* MgTaRuIr in No. 216: MACE-MPA-0 (machine-learned potential) longitudinal speed of sound in a polycrystal 5.243 km/s, transverse speed of sound in a polycrystal 2.765 km/s, elastic Debye temperature 369.6 K
* FeRhPd₂ in No. 123: DFT-PBEsol longitudinal speed of sound in a polycrystal 5.546 km/s, transverse speed of sound in a polycrystal 2.914 km/s, elastic Debye temperature 405.4 K
* Fe₂Au₅Si in No. 55, in the Fe₂Rh₅Si lattice: DFT-r2SCAN longitudinal speed of sound in a polycrystal 5.019 km/s, transverse speed of sound in a polycrystal 1.899 km/s, elastic Debye temperature 270.7 K
* BaBiN₃ in No. 221: MACE-MPA-0 (machine-learned potential) longitudinal speed of sound in a polycrystal 4.249 km/s, transverse speed of sound in a polycrystal 2.418 km/s, elastic Debye temperature 304.9 K
* CaSiSe3 in Pm-3m: MACE-MPA-0 (machine-learned potential) longitudinal speed of sound in a polycrystal 3.821 km/s, transverse speed of sound in a polycrystal 1.653 km/s, elastic Debye temperature 193.0 K
* TaVCo₆ in No. 25: DFT-PBEsol longitudinal speed of sound in a polycrystal 5.854 km/s, transverse speed of sound in a polycrystal 3.278 km/s, elastic Debye temperature 486.4 K
* LiPt3 in Pm-3m: PET-OMat-S (machine-learned potential) longitudinal speed of sound in a polycrystal 4.125 km/s, transverse speed of sound in a polycrystal 2.073 km/s, elastic Debye temperature 283.6 K
* rocksalt lanthanum nitride: DFT-PBEsol longitudinal speed of sound in a polycrystal 5.618 km/s, transverse speed of sound in a polycrystal 3.140 km/s, elastic Debye temperature 396.5 K [lab value: Debye temperature = 300 K (calorimetric)]
* MnFePtPd in No. 44: DFT-PBEsol longitudinal speed of sound in a polycrystal 4.632 km/s, transverse speed of sound in a polycrystal 2.368 km/s, elastic Debye temperature 331.4 K
* fcc ruthenium metal: GFN1-xTB (tight binding) longitudinal speed of sound in a polycrystal 5.920 km/s, transverse speed of sound in a polycrystal 3.570 km/s, elastic Debye temperature 487.1 K [lab value: Ru (P63/mmc): longitudinal speed of sound = 6530 m/s, Debye temperature = 600 K (0 K); Ru (hcp, P63/mmc): transverse speed of sound = 3740 m/s]
* Co₃Ga in No. 63: DFT-PBEsol longitudinal speed of sound in a polycrystal 5.760 km/s, transverse speed of sound in a polycrystal 2.817 km/s, elastic Debye temperature 424.1 K
* cubic barium tin oxide in No. 221, pressure: 2 GPa: PET-OMAD-S (machine-learned potential) longitudinal speed of sound in a polycrystal 6.306 km/s, transverse speed of sound in a polycrystal 3.680 km/s, elastic Debye temperature 505.9 K [lab value: BaSnO3 (Pm-3m) at ambient pressure: transverse speed of sound = 3.814 km/s (polycrystal, 95% dense, ultrasonic pulse-echo), Debye temperature = 522 K (ceramic, from elastic constants, 95% dense, ultrasonic pulse-echo); BaSnO3 (cubic perovskite, Pm-3m) at ambient pressure: longitudinal speed of sound = 6150 m/s]
* MnFe₄Pt₃Ni₄ in No. 47: DFT-PBEsol longitudinal speed of sound in a polycrystal 5.172 km/s, transverse speed of sound in a polycrystal 2.799 km/s, elastic Debye temperature 404.3 K
* TiRu2Ga in Fm-3m, on the lattice of TiCo2Ga: PET-OMat-S (machine-learned potential) longitudinal speed of sound in a polycrystal 7.168 km/s, transverse speed of sound in a polycrystal 3.478 km/s, elastic Debye temperature 503.4 K
* HfNb3Co8Al4 in Pm-3m: MACE-MPA-0 (machine-learned potential) longitudinal speed of sound in a polycrystal 6.099 km/s, transverse speed of sound in a polycrystal 3.023 km/s, elastic Debye temperature 427.9 K
* Fe₄Pt₃Pd in No. 47: DFT-HSE06 longitudinal speed of sound in a polycrystal 4.656 km/s, transverse speed of sound in a polycrystal 2.400 km/s, elastic Debye temperature 330.1 K
* B2 HfRu: PET-OMat-S (machine-learned potential) longitudinal speed of sound in a polycrystal 4.895 km/s, transverse speed of sound in a polycrystal 2.691 km/s, elastic Debye temperature 347.1 K
* V₂Al in No. 69: DFT-HSE06 longitudinal speed of sound in a polycrystal 7.347 km/s, transverse speed of sound in a polycrystal 3.947 km/s, elastic Debye temperature 548.8 K
* BaPtPb in No. 198: PET-MAD-S 1.6 (machine-learned potential) longitudinal speed of sound in a polycrystal 2.542 km/s, transverse speed of sound in a polycrystal 1.097 km/s, elastic Debye temperature 115.7 K
* Mn₅Al₆ in No. 71: DFT-r2SCAN longitudinal speed of sound in a polycrystal 6.580 km/s, transverse speed of sound in a polycrystal 4.044 km/s, elastic Debye temperature 549.0 K
* sodium uranate(V) in No. 221: SevenNet-l3i5 (machine-learned potential) longitudinal speed of sound in a polycrystal 5.380 km/s, transverse speed of sound in a polycrystal 2.819 km/s, elastic Debye temperature 374.5 K
* MnNiSn in No. 194: DFT-r2SCAN longitudinal speed of sound in a polycrystal 4.313 km/s, transverse speed of sound in a polycrystal 2.077 km/s, elastic Debye temperature 280.2 K
* FeH3 in Pm-3m: MACE-MPA-0 (machine-learned potential) longitudinal speed of sound in a polycrystal 8.753 km/s, transverse speed of sound in a polycrystal 5.162 km/s, elastic Debye temperature 1030 K
* FeCo₃Ni₂ in No. 65: DFT-r2SCAN longitudinal speed of sound in a polycrystal 6.015 km/s, transverse speed of sound in a polycrystal 3.121 km/s, elastic Debye temperature 469.3 K
* Fr₄AgBr₃ in No. 65: DFT-PBEsol longitudinal speed of sound in a polycrystal 1.819 km/s, transverse speed of sound in a polycrystal 0.962 km/s, elastic Debye temperature 86.87 K
* antiperovskite Ba3SnO in Pm-3m: DFT (LDA) longitudinal speed of sound in a polycrystal 3.750 km/s, transverse speed of sound in a polycrystal 2.218 km/s, elastic Debye temperature 234.1 K
* Ta₇Pd in No. 200: SevenNet-0 (machine-learned potential) longitudinal speed of sound in a polycrystal 4.271 km/s, transverse speed of sound in a polycrystal 1.807 km/s, elastic Debye temperature 231.1 K
* Ir₇Sn in No. 225: SevenNet-0 (machine-learned potential) longitudinal speed of sound in a polycrystal 4.401 km/s, transverse speed of sound in a polycrystal 1.750 km/s, elastic Debye temperature 238.5 K
* Ca₂AlSbO₆ in No. 225: MACE-MPA-0 (machine-learned potential) longitudinal speed of sound in a polycrystal 7.940 km/s, transverse speed of sound in a polycrystal 4.593 km/s, elastic Debye temperature 669.6 K
* CrAg₃Se₄ in No. 215: MACE-MPA-0 (machine-learned potential) longitudinal speed of sound in a polycrystal 2.371 km/s, transverse speed of sound in a polycrystal 1.057 km/s, elastic Debye temperature 111.6 K
* MoIr₂Co in No. 38: DFT-PBEsol longitudinal speed of sound in a polycrystal 5.844 km/s, transverse speed of sound in a polycrystal 3.256 km/s, elastic Debye temperature 455.2 K
* Mg₂Cu in No. 225: EAM (force field) longitudinal speed of sound in a polycrystal 3.763 km/s, transverse speed of sound in a polycrystal 0.991 km/s, elastic Debye temperature 119.3 K